Calculated properties

hybrid DFT (HSE06) run on Pb5STe4 in I4/mmm finished: calculated smallest direct gap = 0.707 eV
PBE+D3(BJ) run on AlBN2 in P-3m1, at 1 GPa finished: change in volume = -3.620 %
DFT (r2SCAN) run on Rb2V2O3F2 in C2/m finished: net magnetic moment = 0.00 μB/atom
PET-OMAD-S (machine-learned potential) run on NbWO4 in Cmmm (remark: without LO-TO splitting) finished: highest zone-center phonon frequency = 707 cm-1
DFT (PBE) run on NaLiNi2O4 in C2/m, -2% biaxial strain in the (001) plane finished: largest spin moment on one atom = 0.699 μB, energy relative to the unstrained cell = 6.145 meV/atom, mean in-plane stress, positive in tension = -5.118 GPa
DFT (PBEsol) run on C54 TiSi2 in Fddd finished: density of states within about 0.2 eV of the Fermi level = 0.364 states/eV per atom
MACE-MPA-0 (machine-learned potential) run on ZrS2O6 in Pa-3 finished: lowest optical phonon at the zone centre (negative if imaginary) = 57.57 cm⁻¹
DFT (PBEsol) run on B4N3P in Pmm2, +3.6% [010] uniaxial strain finished: calculated band gap = 0.00 eV
PET-OMat-S (machine-learned potential) run on LiSbTe2 in R3m finished: formation energy = -0.35 eV/atom
MACE-MPA-0 (machine-learned potential) run on GdAgS2 in R3m, (0001) biaxial strain, ε = -2.4% finished: volume = 26.2 Å³/atom; vs measured: unstrained GdAgS2 (P21): volume = 22.65 Å³/atom (diffraction)
DFT (r2SCAN) run on Ti4GaAl3 in Pmmm, (010) biaxial strain, ε = +1.5% (remark: doubtful: it includes the strain energy of another functional's geometry) finished: energy relative to the unstrained cell = 8.365 meV/atom
DFT (PBEsol) run on Pb3HfZr2O9 in P3m1, (0001) biaxial strain, ε = -1.5% finished: lowest optical phonon at the zone centre (negative if imaginary) = -38.85 cm⁻¹, mean electronic relative permittivity = 6.022, long-wavelength refractive index (mean over directions) = 2.454, birefringence (extraordinary less ordinary index) = -0.038
DFT (PBEsol) run on Sr3SeTe2 in P-6m2 finished: mean electron effective mass = 0.47 m_e
DFT (PBE) run on MgAl2S4 in Fd-3m (remark: doubtful: it includes the strain energy of another functional's geometry) finished: formation energy = -1.19 eV/atom
PET-OMAD-S (machine-learned potential) run on ReRu3 in P6_3/mmc finished: volume = 13.6 Å³/atom
DFT (PBEsol) run on ZrTi3O8 in Cm, (010) biaxial strain, ε = -1.5% finished: longest distance from Ti to its first shell of neighbours = 2.093 Å, strain normal to the (010) plane = 1.260 %